DFT results

At the r2SCAN level, hydrogen replacing oxygen (H_O) (1-fold site) in Zn₄SnSiO₈ (F4̄3m, No. 216) (1 out of 32) shows a unit cell dimension a of 8.453 Å, a d_avg (doped site to nearest atom) of 1.496 Å and a relative change in volume per atom of 1.471 %.
According to r2SCAN, cadmium replacing indium (Cd_In) (site 1 of 4) in In₄AlAsSb₄ (Cm, No. 8) (1 out of 12) has a unit cell dimension a of 7.795 Å, a lattice parameter b of 4.521 Å, a c-axis length of 18.67 Å, a mean dopant–neighbour distance over the 4 closest atoms of 2.784 Å and a relative change in volume per atom of -0.530 %.
At the PBE level, ordered Hf₀.₅Zr₀.₅Se₂ (I4̄m2, No. 119) (remark: doubtful: it includes the strain energy of another functional's geometry) shows an enthalpy of formation of -1.18 eV atom⁻¹.
According to PBEsol, the (110) surface of TiMnGa2 (Pmmm) (4.4 Å film) has an average DOS within approximately ±0.2 eV of the Fermi level of 0.972 states/eV per atom, a spin polarization P close to the Fermi level of -32.12 % and a max. atomic spin moment m_s of 2.977 Bohr magnetons.
According to PBE, the (001) surface of ScAu2 (I4/mmm) (13.2 Å film) has an average DOS within approximately ±0.2 eV of the Fermi level of 0.720 states/eV per atom.
At the HSE06 level, ordered Hg₀.₅Zn₀.₅Se(112̄0) (R3m, No. 160) (6.2-Å-thick slab) shows a computed minimum vertical band gap of 2.038 eV.
According to PBEsol, B2 nickel monoaluminide(110) (Pm3̄m, No. 221) (12.3-Å-thick slab) (remark: doubtful: it includes the strain energy of another functional's geometry) has a surface energy γ of 1.85 J/m2.
At the PBEsol level, BeZnSnGeP₄(100) (I4̄, No. 82) (8.1-Å-thick slab) shows an average nearest-neighbor distance of 2.277 Å, a geometric slab thickness excluding atomic radii of 7.839 Å and a minimum interatomic distance of 2.174 Å.
At the PBEsol level, carbon replacing nitrogen (C_N) (next to 1 Nb and 5 Ta) in Ta₂NbN₃ (Cm, No. 8) (5.56% C doping) shows a unit cell dimension a of 7.654 Å, a lattice parameter b of 2.933 Å, a c-axis length of 5.830 Å, a mean dopant–neighbour distance over the 6 closest atoms of 2.216 Å and a relative change in volume per atom of 0.242 %.
According to r2SCAN, Ta₂NbP₃(010) (Amm2, No. 38) (6.6-Å-thick slab) (remark: doubtful: the cells may differ in a second way, such as a distortion that only some of them made, so their differences needn't come from the stated change) has an E_vac − E_F of 4.33 eV.
According to PET-OMat-S (machine-learned potential), nitrogen replacing carbon (N_C) (site 1 of 2) in HfMoC (P31m, No. 157) (1 out of 9) has a ΔE_sub of -1.41 eV.
At the r2SCAN level, AlBAs₂(112̄0) (R3m, No. 160) (16.7-Å-thick slab) (remark: doubtful: it includes the strain energy of another functional's geometry) shows a surface energy γ of 0.59 J/m2.
At the LDA level, the (100) surface of Au3CuSn4 (C2/m) (10.8 Å film) (remark: doubtful: it includes the strain energy of another functional's geometry) shows a surface energy γ of 1.32 J/m2.
According to PBEsol, the (010) surface of Ru2PAs (Pmn21) (16.9 Å film) has an E_vac − E_F of 4.67 eV.
At the PBE level, BaAl₂P₂(112̄0) (P6₃/mmc, No. 194) (4.0-Å-thick slab) shows an E_vac − E_CBM of 2.24 eV.
According to HSE06, the (111) surface plane of diamond (carbon) (4.1-Å-thick slab passivated with hydrogen) has a computed bandgap energy of 3.85 eV. In the lab, bulk C (diamond, Fd-3m) shows a band gap of 5.5 eV.
According to r2SCAN, Sc₂GeSiO₇ (Cm, No. 8) has a computed bandgap energy of 5.03 eV.
At the PBEsol level, a neutral germanium-on-tin antisite (Ge_Sn) in ordered Sn₀.₅Ge₀.₅O₂ (Cmmm, No. 65) (24-atom supercell, elemental reference states) shows an energy of formation of 0.12 eV.
At the r2SCAN level, orthorhombic indium(II) sulfide(010) (Pnnm, No. 58) (5.3-Å-thick slab) shows an E_vac − E_F of 4.70 eV.
According to PBE, cubic cadmium monosulfide(110) (F4̄3m, No. 216) (16.8-Å-thick slab) has a surface energy γ of 0.35 J/m2.
At the PET-OMAD-S (machine-learned potential) level, KInTe₂ (I4/mcm, No. 140) shows a V/N of 33.3 Å3/atom. Experimentally, it has a volume of 33.78 Å³/atom (296 K, diffraction).
According to PBEsol, the (101̄0) surface plane of elemental ruthenium (Ru) (18.6-Å-thick slab) has an average nearest-neighbor distance of 2.616 Å, a geometric slab thickness excluding atomic radii of 16.87 Å and a minimum interatomic distance of 2.587 Å.
According to PBE, WNbO₄(010) (Cmmm, No. 65) (10.6-Å-thick slab) has a computed bandgap energy of 0.00 eV.
According to HSE06@PBE, the (112̄0) surface plane of lanthanum yttriate (LaYO₃) (P3m1, No. 156) (3.8-Å-thick slab) has an E_vac − E_CBM of 1.24 eV.